DFT results

With DFT (r2SCAN), we obtain for a (110)-oriented SrBiO₂Br surface in P2₁/m (film 10.8 angstroms in thickness) a surface energy of 0.4 J/m2.
With DFT-LDA, we obtain for a (100)-oriented Ca₂CdBi₂ surface in Cmc2₁ (film 4.7 angstroms in thickness) an ionization energy of 4.7 eV.
With DFT (PBEsol), we obtain for Mn₂Ga₅ in P4/mbm a net magnetic moment of 0.6 μB/atom. When it is measured, the saturation moment per atom is 0.3871 μB (magnetisation measurement).
With DFT (r2SCAN), we obtain for a (112̄0)-oriented RbTlZn₂Sb₂ surface in P3̄m1 (film 9.0 angstroms in thickness) an electron affinity of 3.0 eV.
With DFT (r2SCAN), we obtain for a neutral missing Mo atom (v_Mo) (site 1 of 5) in WMo₈Pt₃ in P2/m (relative to the pure elements, supercell of 24 atoms) a formation energy of 2.5 eV.
Calculations on a neutral missing Hf atom (v_Hf) (site 3 of 3) in Hf₆C₅ in R3̄m (33-atom supercell, C-rich conditions) with r²SCAN+SOC (remark: doubtful: it includes the strain energy of another functional's geometry) yield a formation energy of 3.2 eV.
With vdW-DF2, we obtain for Zn on the Pt site (Zn_Pt) in Ti₂Pt₃Cu₃ in R32 (1 out of 12) (remark: doubtful: it includes the strain energy of another functional's geometry) a substitution energy of 1.0 eV.
With r²SCAN+D3(BJ), we obtain for a sheet of H₄Al₂Si₂O₉ in P1 (2-layer-thick film) a height between the outermost atoms of 12.33 Å and a mean spacing of the layers of 7.072 Å.
Calculations on W4Co8Ni3Pt in I4/mmm with MACE-MPA-0 (machine-learned potential) yield a bulk modulus of 263 GPa.
With DFT (r2SCAN), we obtain for the (100) surface of In2PAs in Pmn21 (4.2 Å film) an ionization energy of 5.5 eV.
With DFT (PBEsol), we obtain for the (11-20) surface of MgSc2N in P63/mmc (6.4 Å film) a density of states within about 0.2 eV of the Fermi level of 1.002 states/eV per atom.
With DFT-LDA, we obtain for Y on the Sc site (Y_Sc) in ScCuIn in P6₃/mmc (1 out of 12) (remark: doubtful: it includes the strain energy of another functional's geometry) a substitution energy of 0.1 eV.
With DFT (PBEsol), we obtain for W on the Mo site (W_Mo) (next to 6 Mo and 2 Ta) in TaMo₈ in I4/mmm (1 out of 24) a substitution energy of 0.0 eV.
Calculations on MgY₅Sc₄ in P4/mmm with HSEsol yield a density of states within about 0.2 eV of the Fermi level of 1.342 states/eV per atom.
With DFT (PBEsol), we obtain for a (100)-oriented BaIn₃Bi surface in I4mm (film 9.8 angstroms in thickness) a theoretical band gap of 0.0 eV.
Calculations on a (001) film of VCuAl (≈8 Å thick, Cu → Ag substitution at the outermost Cu sites) with rev-vdW-DF2+SOC yield a density of states within about 0.2 eV of the Fermi level of 0.683 states/eV per atom.